Computed values

With SevenNet-l3i5 (machine-learned potential), we obtain for CaRhCl6 (space group R-3) a volume of 25.2 Å³/atom.
With GGA-PBEsol, we obtain for Hf4BC3 (space group Pm-3m) (+2.4% uniaxial strain along [111]) a volume of 12.7 Å³/atom.
With r2SCAN+rVV10, we obtain for Nb2GeAs3 (space group P-4m2) a volume of 17.2 Å³/atom.
Calculations on vanadium(IV) carbide (space group P-6m2) with TPSS yield a volume of 9.3 Å³/atom. As measured, VC (Fm-3m) has a volume of 9.14 Å³/atom (diffraction).
Calculations on BaTa2S6 (space group C2/m) (+2% biaxial strain in the (100) plane) with PET-OMat-S (machine-learned potential) yield a volume of 28.3 Å³/atom.
Calculations on In5GaN5As (space group Cm) (-1% biaxial strain in the (001) plane) with PET-MAD-S 1.6 (machine-learned potential) yield a volume of 16.3 Å³/atom.
With PET-MAD-S 1.6+D3(BJ) (machine-learned potential), we obtain for MgCdHg2Te4 (space group I-42m) a volume of 34.3 Å³/atom.
With GGA-PBEsol, we obtain for RbKH2I4 (space group I4) a volume of 35.1 Å³/atom.
With r²SCAN, we obtain for Na4CdAs2 (space group R-3m) (+2.4% biaxial strain in the (0001) plane) a volume of 29.4 Å³/atom.
With SevenNet-l3i5 (machine-learned potential), we obtain for Ge3Sn (space group Fm-3m) a volume of 21.5 Å³/atom.
With r²SCAN, we obtain for RhAu8 (space group I4/mmm) (-3% uniaxial strain along [001]) a volume of 17.1 Å³/atom.
With GGA-PBEsol, we obtain for Be2Si2NAs3 (space group C2) a volume of 15.5 Å³/atom.
Calculations on Mg2CuAl (space group P63/mmc) with r²SCAN yield a volume of 17.3 Å³/atom.
Calculations on CdCr2VO6 (space group R3) (R3 order with 12% unlike pairs) with PET-OMat-S (machine-learned potential) yield a volume of 11.1 Å³/atom.
With GGA-PBEsol, we obtain for SrCaP4 (space group C2) (at 2 GPa) a volume of 20.5 Å³/atom.
Calculations on vanadium disilicide (space group Fm-3m) with r²SCAN yield a volume of 16.0 Å³/atom. Experimentally, VSi2 (P6422) has a volume of 12.82 Å³/atom (diffraction).
Calculations on Co3Al2 (space group R-3m) (-0.8% uniaxial strain along [0001]) with EAM (force field) yield a volume of 14.0 Å³/atom.
With rVV10, we obtain for C20H12N4S4 (space group C2/c) (at 2 GPa) a volume of 9.9 Å³/atom. In experiments on C20H12N4S4 (C2/c) at ambient pressure, the volume is 11.37 Å³/atom (293 K, diffraction).
Calculations on TiSn2NbS8 (space group P3m1) with LDA yield a volume of 19.9 Å³/atom.
With r²SCAN, we obtain for Ba2CaNbS6 (space group C2/m) a volume of 25.9 Å³/atom.
With WC, we obtain for Mg2Y3Tl (space group P-3m1) a volume of 26.3 Å³/atom.
Calculations on Zr3TiO8 (space group P-43m) (at 5 GPa) with PET-OMAD-S (machine-learned potential) yield a volume of 10.5 Å³/atom.
With GGA-PBEsol, we obtain for WVPd4 (space group P4/mmm) a volume of 14.3 Å³/atom.
With PET-OMat-S (machine-learned potential), we obtain for Al2B4As3PSb2 (space group Cm) (+1.5% uniaxial strain along [010]) a volume of 18.4 Å³/atom.
Calculations on TiMo2S6 (space group Cm) (+2% biaxial strain in the (100) plane) with r2SCAN+D3(BJ) yield a volume of 18.4 Å³/atom.
With r²SCAN, we obtain for Ni2AgRu4 (space group Imm2) a volume of 13.3 Å³/atom.
With GGA-PBEsol, we obtain for HfZr2Pt2NiAl3 (space group Ima2) a volume of 16.7 Å³/atom.
Calculations on n-decane (C10H22) with HSE06+D3 yield a volume of 7.4 Å³/atom. When C10H22 (P-1) is measured, the volume is 7.93 Å³/atom (150 K, diffraction).
Calculations on C2N2S3 (space group Pnma) with rVV10 yield a volume of 18.7 Å³/atom. As measured, it has a volume of 20.20 Å³/atom (diffraction).
With MS0, we obtain for In2Au2Sn (space group P3m1) a volume of 23.6 Å³/atom.
With SevenNet-l3i5 (machine-learned potential), we obtain for ZnV2O4 (space group I41/amd) a volume of 11.2 Å³/atom. In experiments on ZnV2O4 (Fd-3m), the volume is 10.62 Å³/atom (diffraction).
With r2SCAN+rVV10, we obtain for C18H16Cl2N4O2S2 (space group P-1) a volume of 10.4 Å³/atom. Measurements on it find a volume of 11.07 Å³/atom (300 K, diffraction).